First-principles data

Cd2HgZnTeSe2S (Pm)
functional: PBEsol+D3(BJ)
volume: 26 Å³ per atom

ScSbSe (I4/mmm)
functional: DFT-HSE06
volume: 23 Å³ per atom

Al5P4Sb (I-4), biaxial ε_∥ = -3%, (001) plane
functional: PET-OMAD-S (machine-learned potential)
volume: 21 Å³ per atom

tetragonal HfO2, under an applied pressure of 5 GPa
functional: DFT-r2SCAN
volume: 11 Å³ per atom
experiment: HfO2 (P21/c) at ambient pressure: volume = 11.53 Å³/atom (diffraction)

Ga4As3P (Cm)
functional: DFT-r2SCAN
volume: 22 Å³ per atom

Zn4Si3GeN8 (P1), under an applied pressure of 3 GPa
functional: DFT-PBEsol
volume: 10 Å³ per atom

Mn8SeTe7 (P3m1)
functional: DFT-PBEsol
remark: not the ground state
volume: 30 Å³ per atom

Ga5AlN6 (Cmmm), +1% biaxial strain in the (001) plane
functional: GFN1-xTB (tight binding)
volume: 11 Å³ per atom